## sodium oxide in P42/mnm
r2SCAN results
atomic volume: 16.3 Å³/atom
observed: Na2O (Fm-3m): volume 14.25 Å³/atom (diffraction)

## lithium cadmium arsenide Li4CdAs2 in Pmm2
r²SCAN+rVV10 results
calculated Kane energy EP of the lowest direct interband transition: 4.83 eV
calculated energy of the absorption threshold above the fundamental gap: 0.12 eV

## intermetallic SrMg3Ga in P4/nmm
r²SCAN, for the best-conducting or the mean polarisation results
Epl of the lowest plasmon mode (best-conducting or average polarization): 10.92 eV

## AcK2ClF4 in P4/mmm
r²SCAN+rVV10 results
enthalpy of formation: -3.61 eV per atom

## Sc3B2NS in R3m
r2SCAN results
net magnetization: 0.00 μB per atom

## tetragonal bismuth oxybromide in P4/nmm
r²SCAN+D4 results
lowest zone-centre optical mode frequency: 58 cm^-1
top of the phonon spectrum at Γ with the LO–TO correction applied: 525 cm^-1
lowest principal value of static εr: 8.44

## LiIrS2O8 in C2/m
PBEsol, of the electrons alone, at long wavelengths results
refraction index: 1.877
n_max − n_min: 0.217

## titanium tantalum germanide Ti2TaGe2 in Pmc21
r2SCAN results
mass per unit volume: 8.72 g cm⁻³
E_hull (compound itself excluded from the hull): 43 meV per atom
E_coh per atom: 5.60 eV per atom
DOS(EF): 0.46 per eV per atom